At the HSE06@PBE level, a sheet of SnGeSeTe [Pmc21] (1 layer) (remark: doubtful) shows an electron affinity χ of 3.2 eV.

At the PBE+D3(BJ) level, a two-dimensional structure of ordered W0.5Mo0.5S2 [Pmma] (layer count 1) shows an electron affinity χ of 4.0 eV.

According to HSE06@PBE, the (110) facet of NaSi2N3 [Cmc2_1] (thickness t = 9.5 Å) has an electron affinity χ of 1.1 eV.

At the hybrid DFT (HSE06) level, the (100) facet of BaBiO2Br [I4mm] (thickness t = 8.1 Å) shows an electron affinity χ of 2.6 eV.

At the DFT-PBE level, the (11-20) facet of CaGaGeH [P3m1] (thickness t = 4.2 Å) shows an electron affinity χ of 3.5 eV.

In experiments on SiO2 (amorphous), the electron affinity is 0.9 eV (298 K). At the r²SCAN+D4 level, the (110) facet of stishovite (SiO2) (thickness t = 14.8 Å) shows an electron affinity χ of 3.5 eV.

At the PBE+D3 level, a two-dimensional structure of BiSbTe3 [P2_1/m] (2 layers thick) shows an electron affinity χ of 4.4 eV.

According to DFT (r2SCAN), the (11-20) facet of Sn2SiGe3 [P3m1] (d_slab = 4.2 Å, hydrogen termination) has an electron affinity χ of 3.1 eV.

At the DFT-PBE level, the (11-20) surface of In2Al3P2As3 [R3m] (8.2 Å film) shows an electron affinity χ of 4.0 eV.

According to DFT (LDA), the (11-20) facet of In2CO [P-6m2] (thickness t = 3.9 Å) has an electron affinity χ of 4.9 eV.

In experiments on SnO (P4/nmm), the electron affinity is 3.8 eV (printed film about 4 nm thick, UPS). At the r²SCAN+D3(BJ) level, a sheet of α-SnO [P4/nmm] (2 layers) shows an electron affinity χ of 3.4 eV.

According to DFT-PBEsol, the (010) facet of MgCd2ZnS4 [Cm] (thickness t = 6.0 Å) has an electron affinity χ of 3.7 eV.

At the DFT (r2SCAN) level, the (001) surface of rock-salt ScN [Fm-3m] (18.0 Å film) shows an electron affinity χ of 3.5 eV.

According to DFT (r2SCAN), a two-dimensional structure of ordered Sb2S1.5Te1.5 (remark: doubtful) has an electron affinity χ of 4.1 eV.

In the lab, CdTe (zinc blende, F-43m) shows an electron affinity of 4.28 eV (300 K). At the PBE+D3(BJ) level, the (11-20) facet of hexagonal CdTe [P6_3mc] (thickness t = 9.2 Å) shows an electron affinity χ of 3.6 eV.

According to HSE06@PBE, a two-dimensional structure of IrBr3 [C2/m] (2 layers thick) has an electron affinity χ of 3.6 eV.

At the DFT (r2SCAN) level, a sheet of In2TeS (remark: doubtful) shows an electron affinity χ of 4.0 eV.

According to hybrid DFT (HSE06), a two-dimensional structure of Bi2Sb4Te9 has an electron affinity χ of 4.4 eV.

At the DFT-PBEsol level, the (110) surface of Sc2InGaN4 [P4/mmm] (4.5 Å film) shows an electron affinity χ of 3.8 eV.

As measured, Si3N4 (amorphous) has an electron affinity of 2.1 eV. According to DFT-PBEsol, the (0001) surface of beta-Si3N4 [P63/m] (5.9 Å film) has an electron affinity χ of 4.0 eV.

According to DFT (r2SCAN), a two-dimensional structure of CrI3 has an electron affinity χ of 4.6 eV.

According to r²SCAN+rVV10, a sheet of 2H-PbI2 [P-3m1] (2 layers) has an electron affinity χ of 3.7 eV.

At the DFT-PBEsol level, the (11-20) facet of GaAl2PAs2 [P3m1] (thickness t = 5.9 Å) shows an electron affinity χ of 5.1 eV.

According to DFT-PBEsol, a two-dimensional structure of ordered Hf0.5Zr0.5S2 [P2/m] (layer count 1) has an electron affinity χ of 5.4 eV.

As measured, NaI (Fm-3m) has an electron affinity of 1.5 eV. According to hybrid DFT (HSE06), the (110) facet of NaCl-type NaI (thickness t = 6.8 Å) has an electron affinity χ of 2.2 eV.

Experimentally, BN (cubic, F-43m) has an electron affinity of -0.3 eV. At the HSE06@PBE level, a two-dimensional structure of BN [P-6m2] (4 layers thick) (remark: doubtful) shows an electron affinity χ of 1.0 eV.

According to revTPSS, the (110) facet of ordered Ge0.5Si0.5O2 [C222_1] (thickness t = 15.2 Å) has an electron affinity χ of 4.2 eV.

In the lab, V2O5 (Pmmn) shows an electron affinity of 6.46 eV. According to DFT (LDA), a two-dimensional structure of shcherbinaite (V2O5) (2 layers thick) has an electron affinity χ of 7.3 eV.

At the DFT-PBE level, the (11-20) surface of Mg2CdZnO4 [R3m] (6.2 Å film) shows an electron affinity χ of 4.0 eV.

At the PBE0@PBE level, the (11-20) facet of Cd2ZnS2Se [P3m1] (thickness t = 4.1 Å) shows an electron affinity χ of 3.2 eV.

According to DFT-PBEsol, the (11-20) surface of AgGaNBr [R3m] (8.3 Å film) has an electron affinity χ of 5.5 eV.

Measurements on SnSe (orthorhombic (GeS-type, Pnma)) find an electron affinity of 4.03 eV ((100) face, photoemission plus optical absorption). At the hybrid DFT (HSE06) level, a two-dimensional structure of orthorhombic SnSe [Pnma] (layer count 1) (remark: doubtful: the step to a band edge, which was taken from another method's bands, may not hold here) shows an electron affinity χ of 3.2 eV.